According to MACE-MPA-0 (machine-learned potential), monoclinic Ga5AlP6 (space group Cm) ((001) plane strained biaxially by +3%) has a cell volume per atom of 21.7 Å³ per atom.
According to MACE-MPA-0 (machine-learned potential), hexagonal ZrTiInN (space group P-6m2) ((0001) plane strained biaxially by -1.5%) has a cell volume per atom of 15.7 Å³ per atom.
According to DFT (PBEsol), monoclinic WMoO4 (space group P21/c) has a cell volume per atom of 10.9 Å³ per atom.
According to DFT (PBEsol), monoclinic ScInAl4N6 (space group Cm) has a cell volume per atom of 11.7 Å³ per atom.
At the DFT (PBE) level, Mg2SnGeO6 (space group R3) (+2% biaxial strain in the (11-20) plane) shows a cell volume per atom of 11.0 Å³ per atom.
According to PET-MAD-S 1.6 (machine-learned potential), trigonal Ga5AlAs6 (space group P3m1) has a cell volume per atom of 22.8 Å³ per atom.
According to DFT (PBE), orthorhombic Ni2Ag3Sn2 (space group Pnma) has a cell volume per atom of 17.4 Å³ per atom.
Measurements on CoSi2 (Fm-3m) find a volume of 12.87 Å³/atom (diffraction). At the revPBE level, fluorite-type CoSi2 shows a cell volume per atom of 13.1 Å³ per atom.